First-principles data

DFT (PBEsol) predicts that Mg3Zn4Te7 (magnesium zinc telluride) [R3m] has a calculated smallest direct gap of 1.321 eV.
PBEsol+DMFT predicts that delafossite CuAlO2 [R-3m] (+2% uniaxial strain along [0001], other dimensions held) has a calculated bandgap energy of 3.78 eV.
DFT (PBEsol) predicts that RhAl3S6 (rhodium aluminum sulfide) [R-3] has a calculated smallest direct gap of 1.036 eV.
DFT (PBEsol) gives Mg2CdHgZn2Te6 [P2] (-1.2% biaxial strain in the (001) plane) an energy relative to the unstrained structure of 2.128 meV/atom and an average of the two in-plane principal stresses (tension taken as positive) of -1.018 GPa.
r2SCAN meta-GGA gives Mg2CdZnTe4 (magnesium cadmium zinc telluride) [P-4m2] an orientationally averaged effective hole mass (harmonic average) of 0.341 mₑ.
DFT (PBEsol) gives copper germanium selenide [Cc] a formation energy from the elements of -0.22 eV per atom. Experimentally, Cu2GeSe3 (Cc) has a formation enthalpy of -173.9 kJ/mol (powder, 298 K, EMF with a solid Cu+ electrolyte).
r2SCAN meta-GGA gives intermetallic W5NbAl2 [P-4m2] a formation energy from the elements of -0.13 eV per atom.
DFT (PBEsol) predicts that intermetallic Pd2AgSn [P4/mmm] has a DOS within ~0.2 eV of EF of 0.437 states/eV per atom, a single-crystal elastic constant C11 of 145.9 GPa, a single-crystal elastic constant C12 of 152.0 GPa, a single-crystal elastic constant C13 of 131.0 GPa, a single-crystal elastic constant C33 of 180.4 GPa and a single-crystal elastic constant C44 of 43.96 GPa.
HSE06 hybrid DFT predicts that SnPb3Ge2Si2 [C2] has a calculated bandgap energy of 0.00 eV.
SCAN+rVV10 gives Sr2Ru4Ge2AsP [Amm2] a cell volume per atom of 18.4 A^3/atom.
DFT (PBEsol) gives Al2PSb [R3m] (pressurized to 4 GPa) a lowest zone-centre optic mode frequency (negative when imaginary) of 59.38 1/cm and a lattice thermal conductivity perpendicular to the c axis at 300 K of 27.47 W/(m·K).
r2SCAN meta-GGA predicts that CsK2Au3Br6 (cesium potassium gold bromide) [C2/m] has an effective mass of electrons of 0.57 mₑ.
HSE06 hybrid DFT predicts that Ga2Al4N5P [P3m1] has a DOS within ~0.4 eV of EF of 0.031 states/eV per atom.
DFT (PBEsol) gives gallium orthotantalate [Cmmm] a cell volume per atom of 10.9 A^3/atom.
r2SCAN meta-GGA gives HfTa2TiN2 (hafnium tantalum titanium nitride) [Pm] a cell volume per atom of 13.4 A^3/atom.
DFT (PBEsol) predicts that Cs2TiF4Cl2 [C2/m] (-0.8% (001) biaxial strain) has a lowest zone-centre optic mode frequency (negative when imaginary) of 47.27 1/cm, an average electronic part of the relative permittivity of 2.408 and a n∞ (orientational average) of 1.552.
PET-OMat-S (machine-learned potential) gives intermetallic Ag3Y6Al2In [Immm] (in the unit cell of Mg3Y6Al2In) a lowest zone-centre optic mode frequency (negative when imaginary) of 27.75 1/cm.
DFT (PBEsol) gives CuIn3As2Se2 [P-4m2] a calculated bandgap energy of 0.00 eV.
PET-OMat-S (machine-learned potential) predicts that IrPtCu2 [P4mm] has a lowest zone-centre optic mode frequency (negative when imaginary) of 103.7 1/cm.
MACE-MPA-0 (machine-learned potential) predicts that Al5As3Bi2 [R3m] has a single-crystal elastic constant C44 of 20.23 GPa, a ν (Hill average) of 0.325, a longitudinal sound speed in the polycrystalline material of 4.222 km/s, a transverse sound velocity vt of the polycrystalline aggregate of 2.150 km/s and an elastic Debye temperature θD of 239.8 K.
DFT (PBEsol) gives intermetallic PdAg [Fd-3m] an electron-phonon interaction constant lambda of 0.109 and an electron mean free path at 300 K of 28.82 nm.
MS-PBEl gives Mg5ZnO6 (magnesium zinc oxide) [P-3m1] (+2.25% (0001) biaxial strain) a calculated bandgap energy of 3.74 eV.
PET-OMAD-S (machine-learned potential) predicts that Mg3CdPt4In4 [P-43m] has a formation energy from the elements of -0.51 eV per atom.
PBEsol+DMFT predicts that CsNaMoCl6 (cesium sodium molybdenum chloride) [P312] has a long-time d-shell moment in the paramagnet (maximum over sites) of 1.866 μB and a largest unscreened (instantaneous) d-shell local moment of 2.258 μB.
r2SCAN meta-GGA gives NbSiBi [P4/nmm] a density of 9.328 g/cm^3, a mean nearest-neighbor separation of 2.744 Å, an a-axis lattice constant of 3.727 Å, a unit-cell edge length c of 8.455 Å and an average Bi-site bond length (9 nearest neighbors) of 3.168 Å.
r2SCAN+D3(BJ) predicts that Hf2S3Se [P-3m1] has a cell volume per atom of 23.1 A^3/atom.
DFT-LDA gives Zr4CoCu [Cmmm] a formation energy from the elements of -0.16 eV per atom.
DFT (PBEsol) gives CdSiF6 [R-3] a cell volume per atom of 12.7 A^3/atom.
r2SCAN+SOC predicts that LuSc3S4F4 [I4mm] has a calculated bandgap energy of 1.14 eV.
HSE06 hybrid DFT gives intermetallic CaCuZn [Imma] a cell volume per atom of 19.5 A^3/atom.
DFT (PBEsol) predicts that BaInGeH [P3m1] has a bulk elastic modulus of 43 GPa.
PET-MAD-S 1.6 (machine-learned potential) gives BaLiCuSi (barium lithium copper silicide) [R3m] a cell volume per atom of 22.2 A^3/atom.